Simulation summary

compound & space group & case & functional & remark & result & observed \\
\hline
rutile zinc(II) fluoride & P42/mnm & - & PBE+D3 & - & highest zone-centre mode frequency (LO/TO splitting included) 496 1/cm & - \\
sinoite (disilicon dinitride oxide) & - & - & PBE+D3 & - & ΔEf -1.67 eV/atom & formation enthalpy -888 kJ/mol, or -1.84 eV/atom (powder, 298.15 K, Knudsen-cell mass spectrometry) \\
cubic Laves phase Zn2Hf & - & - & revPBE+D3 & - & average volume per atom 15.7 A^3/atom & volume 16.34 Å³/atom (diffraction) \\
Bi2I4O13 & P212121 & on the r2SCAN structure & HSE06 with spin-orbit coupling & - & calculated lowest direct bandgap 4.00 eV & - \\
β-sodium disulphide & - & - & r2SCAN & - & calculated lowest direct bandgap 1.58 eV & - \\
orthoferrite samarium ferrite & - & - & optB86b-vdW & - & lattice parameter along the a axis 5.662 Å; lattice parameter b 7.657 Å; c-axis length 5.351 Å & a = 5.592, b = 7.706, c = 5.398 Å (diffraction, on the paper's own axes) \\
hcp thulium & P63/mmc & - & PBE+D3 & - & lattice parameter along the a axis 3.513 Å; c-axis length 5.452 Å & a = 3.538, c = 5.554 Å (α, 298 K) \\
CePO4 & P21/c & - & rVV10 & - & ΔEf -3.09 eV/atom & formation enthalpy -1964 kJ/mol, or -3.392 eV/atom (powder, 298 K, oxide melt solution calorimetry) \\
spinel ferrous chromite & - & - & HSEsol & - & single-crystal elastic constant C33 270 GPa; single-crystal elastic constant C44 89.8 GPa; single-crystal elastic constant C66 89.8 GPa & C44 116.7 GPa (chromite, single crystal, 298 K) \\
Fe3C-type Pd3Si & - & - & HSE06 & - & lattice parameter along the a axis 5.810 Å; lattice parameter b 7.558 Å; c-axis length 5.254 Å & a = 5.735, b = 7.555, c = 5.26 Å (diffraction, on the paper's own axes) \\
NaNO2 & Imm2 & - & PBEsol & the highest polar mode's & νTO(Γ) 1341 1/cm & - \\
InMnNi2 & Fm-3m & - & r2SCAN0 & - & ΔEf -0.34 eV/atom & formation enthalpy -97.99 kJ/mol (298 K, direct reaction calorimetry) \\
SnIrZr & P-62c & r2SCAN-optimized structure & RPA & from hcp Zr and white Sn & ΔEf -0.86 eV/atom & - \\
β-plumbic oxide & P42/mnm & - & HSE06 & - & ΔEf -0.79 eV/atom & formation enthalpy -277.4 kJ/mol (tetragonal, 298 K) \\
Sr2YTaO6 & P21/c & - & PBE0 & of the electrons alone, at long wavelengths & index of refraction 1.96; n_max − n_min 0.00889 & - \\
3R-copper(I) gallium oxide & - & - & rVV10 & without LO-TO splitting & maximum zone-center phonon frequency (no LO-TO splitting) 673 1/cm & highest zone-centre phonon 729 cm⁻¹ (rhombohedral delafossite, Raman spectroscopy) \\